Computed values

* WS2 (P63/mmc), -3% biaxial strain in the (0001) plane: PBE+D3(BJ) lowest optical phonon at the zone centre (negative if imaginary) 30.99 cm⁻¹, mean electronic relative permittivity 11.55, long-wavelength refractive index (mean over directions) 3.399, birefringence (extraordinary less ordinary index) -1.045; vs experimental value: WS2 (P63/mmc): size of the birefringence 1.31 (roughly, optically negative, for light of 1,550 nm, by spectroscopic ellipsometry, on exfoliated multilayer flakes); unstrained WS2 (3R, R3m): electronic permittivity 19 (in the basal plane, 298 K, derived from reflectance at 0.83 um); unstrained WS2 (layered, uniaxial, P63/mmc): refractive index 2.44 (at 1550 nm, along c, spectroscopic ellipsometry)
* CoCuPt (P6_3/mmc, no. 194): PW91 calculated band gap 0.00 eV
* rubidium cadmium trifluoride (RbCdF3) (Pm-3m, no. 221), -1.5% biaxial strain in the (110) plane: RPBE energy relative to the unstrained cell 2.475 meV/atom, mean in-plane stress, positive in tension -1.205 GPa
* Sr3HfTi2O9 (P4/mmm, no. 123), +1% biaxial strain in the (001) plane: SevenNet-l3i5 (machine-learned potential) energy relative to the unstrained cell 2.842 meV/atom, mean in-plane stress, positive in tension 3.448 GPa
* ordered W0.5Mo0.5S1.5Se0.5 (P3m1, no. 156): MACE-MPA-0 (machine-learned potential) (remark: doubtful: it includes the strain energy of another functional's geometry) energy of formation -0.74 eV/atom
* SnSi7 (Pm): PBE mean distance from the Sn site to its 4 nearest neighbours 2.558 Å
* PdAuPb4 (I422), +2.4% biaxial strain in the (001) plane: r2SCAN (remark: doubtful) energy relative to the unstrained cell 6.621 meV/atom
* NaMnAs (P4/nmm, no. 129), +2.4% biaxial strain in the (110) plane: TASK net moment 0.00 μB/atom
* AgAuPd2In8 (P422, no. 89): PET-OMat-S (machine-learned potential) energy of formation -0.23 eV/atom
* Cu6Al5 (C2/c, no. 15): LDA (remark: doubtful: it includes the strain energy of another functional's geometry) energy of formation -0.11 eV/atom
* ordered Sc0.75Al0.25N (Cmmm, no. 65), -1.6% biaxial strain in the (001) plane: RPBE volume 10.7 Å³/atom
* LiInSn2O6 (R3, no. 146), on the lattice of LiInTi2O6: PBEsol calculated smallest direct gap 2.600 eV